Calculated properties

orthorhombic La4BiHO3Te (Pmm2, No. 25), temperature: 300; Boltzmann equation in r2SCAN; average lattice thermal conductivity at 300 K from the Boltzmann transport equation with r2SCAN: 4.04 W/m-K; lattice thermal conductivity along the least conductive direction at 300 K (r2SCAN): 1.23 W/m-K; r2SCAN anisotropy ratio (max/min) of the lattice thermal conductivity κL at 300 K: 4.5; mode-averaged phonon linewidth normalized by frequency at 300 K with the r2SCAN meta-GGA: 1.8 %; ratio of coherence conductivity κc to total lattice thermal conductivity κL at 300 K (BTE with the r2SCAN functional): 3.00 %
orthorhombic CaGa2O4 (calcium gallate) (Pna21, No. 33), (110) facet; DFT (r2SCAN); ionization potential: 6.09 eV
rhombohedral FeRhO2(OH)2 (R3m, No. 160); hybrid DFT (HSE06); theoretical Eg^dir: 2.47 eV
tetragonal LiPdH2 (I41/amd, No. 141); DFT (r2SCAN); rigidity modulus: 45 GPa; modulus of elasticity in tension: 117 GPa
rhombohedral LaOs3IrSb12 (R-3, No. 148); hybrid DFT (HSE06); theoretical Eg^dir: 1.22 eV
orthorhombic CdGeAsP (I212121, No. 24); hybrid DFT (HSE06); theoretical Eg^dir: 1.05 eV; mass density: 5.07 g/cm³; decomposition energy (negative if stable): 7 meV per atom
rhombohedral SrCu2Be (R-3m, No. 166); DFT (r2SCAN); magnetic moment per atom: 0.00 μ_B/atom
RhBO3 (R-3c); DFT (r2SCAN); mass density: 5.96 g/cm³; decomposition energy (negative if stable): -39 meV per atom; atomisation energy per atom: 5.79 eV atom⁻¹
orthorhombic CoSbS (cobalt antimony sulfide) (Pbca, No. 61); G0W0@r2SCAN (with r2SCAN's spin-orbit coupling added); theoretical direct QP gap (G₀W₀+SOC): 0.93 eV; smallest vertical gap minus band gap by single-shot GW including spin-orbit effects: 0.05 eV
YbB2 (P6/mmm); DFT (r2SCAN); mean atomic volume: 11.6 Å³/atom; vs measured: volume 11.38 Å³/atom (diffraction)
cubic Bi4Ti3O12 (bismuth titanate) (I-43d, No. 220); DD-RSH-CAM with spin-orbit coupling; theoretical energy band gap: 5.51 eV; vs measured: Bi4Ti3O12 (phase not stated): band gap 3.2 eV
orthorhombic Sc2Ti3O9 (Cmc21, No. 36); DFT (r2SCAN); enthalpy of formation: -3.50 eV atom⁻¹
CdSb-type zinc monoarsenide, temperature: 300, bands: hse06, carriers: electrons, doping: 19; perturbation theory (r2SCAN); AMSET input high-frequency relative permittivity: 16.5
tetragonal ZnAl2GeN4 (P-42m, No. 111), temperature: 300, grain: 20; Boltzmann equation in r2SCAN; average lattice thermal conductivity at 300 K from the Boltzmann transport equation with r2SCAN: 87.52 W/m-K; smallest principal value of the lattice thermal conductivity tensor at 300 K from the Boltzmann transport equation with r²SCAN: 75.62 W/m-K; ratio of largest to smallest principal lattice thermal conductivity at 300 K from the phonon Boltzmann equation at the r²SCAN level: 1.24; r2SCAN Boltzmann-equation mean phonon linewidth relative to frequency at 300 K: 0.38 %; ratio of coherence conductivity κc to total lattice thermal conductivity κL at 300 K (BTE with the r2SCAN functional): 0.17 %; r2SCAN orientationally averaged lattice thermal conductivity κ_lat for 20 nm grains at 300 K: 12.4 W/m-K
In8TeS7 (R3m); r2SCAN+rVV10; magnetic moment per atom: 0.00 μ_B/atom
tetragonal CaPt2Be2 (I4/mmm, No. 139), (101) facet; DFT (r2SCAN); γ_surf: 1.29 J/m²